Pd5Ru in C2/m, No. 12, uniaxial strain ∥ [100]: +1.6% / MACE-MPA-0 (machine-learned potential) / average volume per atom 15.2 Å³/atom
In2Mg5Pd in I4/mmm, No. 139, -0.5% (001) biaxial strain / DFT-r2SCAN / a-axis lattice constant 6.176 angstrom / lattice constant c 8.406 angstrom / density 4.740 g/cm3 / average nearest-neighbour interatomic distance 3.030 angstrom / distance from magnesium to the closest atom in its first coordination shell 3.030 angstrom / distance from Mg to its farthest first-shell neighbor 3.088 angstrom
YPd2Zn in Pmma / SevenNet-0 (machine-learned potential) / lowest ω_opt(Γ) (< 0 if imaginary) 23.43 cm^-1
TaV2 in Fd-3m, No. 227, lattice parameters set to TaMo2 values / PBEsol+SOC / density of states within about 0.2 eV of the Fermi energy 1.757 states/eV per atom
Pt2W3 in P63/mmc, No. 194 / WC / density of states within about 0.2 eV of the Fermi energy 1.183 states/eV per atom
Au9InSn2 in P-6m2, -1.5% biaxial strain in the (0001) plane / DFT-r2SCAN (remark: doubtful) / E_strained − E_unstrained 2.215 meV atom⁻¹
wurtz-kesterite Ag2FeS4Si, +−+− spin arrangement / DFT (LDA) / magnetization M 0.00 μ_B/atom
AsMnMo in P4/nmm, No. 129, uniaxial strain ∥ [100]: +3% / DFT-PBEsol / lattice constant c 6.336 angstrom / density 8.289 g/cm3 / average nearest-neighbour interatomic distance 2.508 angstrom / distance from manganese to the closest atom in its first coordination shell 2.450 angstrom / distance from Mn to its farthest first-shell neighbor 2.809 angstrom / average transverse strain -1.273 %
Co4NbSc3 in P4/mmm, No. 123 / PBEsol+DMFT (remark: doubtful: the result may owe much to the strain of another method's geometry) / largest long-lived d-shell local moment in the paramagnetic state 0.522 Bohr magnetons / mass enhancement factor 1.681
La2RuAlO6 in R-3 / WC (remark: doubtful: it includes the strain energy of another functional's geometry) / ΔEf -2.87 eV atom⁻¹
AgAlGeS4 in P1, No. 1 / PBE0 / photon energy at which the absorption coefficient reaches 10 μm⁻¹ 3.639 eV / R at 589 nm 17.70 % / n at 589 nm 2.452 / Im(ñ) at 589 nm 0.025 / n at 193 nm 2.557 / Im(ñ) at 193 nm 1.142
Hg3STe2 in C2, No. 5, 48% unlike-species pairs, C2 ordering / DFT-r2SCAN (remark: doubtful: a label or description may not fit the structure that was computed) / E − E(C2 order, 38% unlike pairs) 7.239 meV atom⁻¹
Br4Cs2I2Ta in I4/mmm, No. 139 / DFT-r2SCAN (remark: doubtful: a missing or small moment may come from starting with too little spin, or none) / density of states within about 0.2 eV of the Fermi energy 1.052 states/eV per atom
BiIn2Ni6Sb in P-6m2, No. 187 / MACE-MPA-0 (machine-learned potential) (remark: without LO-TO splitting) / top zone-centre optical mode 244 cm^-1
Au6MgPd in I4/mmm, No. 139, -1.6% (001) biaxial strain / DFT-PBEsol (remark: doubtful) / E_strained − E_unstrained 3.488 meV atom⁻¹
Cu2HgSnSeTe3 in Cm / rev-vdW-DF2 / density of states within about 0.2 eV of the Fermi energy 0.091 states/eV per atom
AlIn3N5Y in Imm2, No. 44 / DFT-r2SCAN / average electron effective mass 0.13 m_0
MnRh6Ta in P4/mmm, No. 123 / SevenNet-l3i5 (machine-learned potential) (remark: without LO-TO splitting) / top zone-centre optical mode 211 cm^-1
BaCaTi2O6 in Pmm2, -2.4% biaxial strain in the (100) plane / DFT-PBEsol / calculated E_gap 1.95 eV
NiO2 in I41/amd, No. 141 / rev-vdW-DF2 / density of states within about 0.2 eV of the Fermi energy 0.640 states/eV per atom / ΔE (vs. P-3m1 phase) 194.1 meV atom⁻¹
tetragonal BaO3Ti in P4mm, No. 99, uniaxial strain ∥ [110]: +2.4% / rigid-ion Morse (force field) (remark: doubtful) / E_strained − E_unstrained 5.027 meV atom⁻¹ / longitudinal stress in uniaxial tension (+) or compression (−) 5.156 GPa
B2C8HgN8 in P-3m1, No. 164 / MVS (remark: doubtful) / harmonic mean of the directional hole effective masses 2.941 m_0
Ca2LaO6Ru in P-1, No. 2 / DFT-PBEsol (remark: doubtful: the gap is so narrow that the bands may be crossed or inverted) / calculated E_gap 0.13 eV
Bi2PbS4 in Cmcm, No. 63 / DFT-r2SCAN / average volume per atom 26.3 Å³/atom; vs observed: Bi2PbS4 (Pnma): volume = 24.86 Å³/atom (diffraction)
CoPd3 in Cmmm, No. 65 / DFT (LDA) / density of states within about 0.2 eV of the Fermi energy 1.407 states/eV per atom / mean Fermi velocity ⟨vF⟩ 2.559 10⁵ m/s / DOS spin polarization near EF -64.17 % / largest on-site spin moment 2.087 Bohr magnetons; vs observed: CoPd3 (phase not stated): ordered moment = 2 μB (for Co, neutron diffraction)
Cu8In2Sb in C2/m, No. 12 / SevenNet-0 (machine-learned potential) (remark: doubtful) / ΔEf 0.08 eV atom⁻¹
LiMgPdSn-type CoCrFeGe, +0.8% (001) biaxial strain / r²SCAN+rVV10 / magnetization M 0.75 μ_B/atom; vs observed: unstrained CoCrFeGe (F-43m): saturation moment per atom = 0.75 μB (polycrystal, 5 K, M(H) in a PPMS)
Ga3GeSc4 in Pmm2, No. 25 / r²SCAN-L / density of states within about 0.2 eV of the Fermi energy 0.789 states/eV per atom
zincite (OZn), -1.2% (10-10) biaxial strain / PET-OMat-S+D3(BJ) (machine-learned potential) / average volume per atom 12.0 Å³/atom; vs observed: unstrained OZn (P63mc): volume = 11.90 Å³/atom (298 K, diffraction)
Fe12GaGe3 in Imm2, No. 44, antiferromagnetic order between adjacent (010) planes / DFT-r2SCAN (remark: doubtful: it includes the strain energy of another functional's geometry) / E − EFM (reference started ferromagnetic) 239.5 meV per Fe atom
C7H5Cl2NO2 in P-1, No. 2, lattice parameters set to C7H5Br2NO2 values / DFT-r2SCAN / harmonic mean of the directional hole effective masses 3.505 m_0
La2PdPtY3 in P-1, No. 2 / DFT-HSE06 / density of states within about 0.4 eV of the Fermi energy 0.914 states/eV per atom